According to B3LYP, In2Ga4PAs5 (space group Pmm2) has a mean atomic volume of 25.3 Å³ per atom.
According to MACE-MPA-0 (machine-learned potential), Ca10MgCd (space group I4/mmm) has a mean atomic volume of 38.3 Å³ per atom.
According to SevenNet-0 (machine-learned potential), AgInGa4TeS3Se4 (space group Cm) has a mean atomic volume of 26.0 Å³ per atom.
At the HSE06 level, Ca2Hg2SiGe (space group P-6m2) shows a mean atomic volume of 24.1 Å³ per atom.
According to rVV10, SnS2 (space group R-3m) has a mean atomic volume of 23.6 Å³ per atom.
According to optPBE-vdW, ordered MoS1.5Te0.5 (space group Pm) has a mean atomic volume of 20.9 Å³ per atom.
Experimentally, AuSn4 (Aea2) has a volume of 24.84 Å³/atom (diffraction). According to r2SCAN, η-AuSn4 (space group Ccce) has a mean atomic volume of 25.5 Å³ per atom.
According to r2SCAN, La2Zn2GeSn (space group Amm2) has a mean atomic volume of 24.8 Å³ per atom.
According to PET-OMAD-S+D3(BJ) (machine-learned potential), tetragonal SrHfO3 (space group I4/mcm) (+1% biaxial strain in the (001) plane) has a mean atomic volume of 13.4 Å³ per atom.
According to HSE06, Cd2Mg3S2Te3 (space group R3m) has a mean atomic volume of 30.0 Å³ per atom.
At the PBEsol level, AuPd2Sn2Sb (space group R-3m) shows a mean atomic volume of 21.3 Å³ per atom.
At the r2SCAN level, Ba2SrCa7Mg2 (space group I4mm) shows a mean atomic volume of 43.8 Å³ per atom.
According to r2SCAN, ZnN6 (space group C2) (+1% uniaxial deformation along [100]) has a mean atomic volume of 14.1 Å³ per atom.
As measured, unstrained SrSiO3 (C2/c) has a volume of 14.87 Å³/atom (293 K, diffraction). At the rigid-ion Morse (force field) level, SrSiO3 (space group Pm-3m) (-1.5% uniaxial strain along [110]) shows a mean atomic volume of 10.4 Å³ per atom.
According to HSE06, Nb3W2 (space group R-3m) has a mean atomic volume of 16.9 Å³ per atom.
At the optPBE-vdW level, In3Ga2As4Sb (space group R3m) shows a mean atomic volume of 29.0 Å³ per atom.
According to PET-OMat-S (machine-learned potential), CdZn2S2Se (space group I-4m2) (at 1 GPa) has a mean atomic volume of 22.9 Å³ per atom.
According to mBEEF, Pb2CdS2Se (space group Cm) (ε_biax = +2% in the (001) plane) has a mean atomic volume of 29.2 Å³ per atom.
According to PBEsol, Ti2VMo2 (space group R-3m) has a mean atomic volume of 15.0 Å³ per atom.
According to r2SCAN, TaNbMoP3 (space group R3) has a mean atomic volume of 15.4 Å³ per atom.
According to r2SCAN, Nb4CuIn (space group I422) has a mean atomic volume of 17.8 Å³ per atom.
At the HSE06 level, Ge2BiSbSe5 (space group Cm) shows a mean atomic volume of 27.4 Å³ per atom.
At the HSE06 level, Nb7Pt (space group I4/mmm) shows a mean atomic volume of 17.3 Å³ per atom.
At the PBEsol level, Li3Te (space group Pm-3m) shows a mean atomic volume of 17.7 Å³ per atom.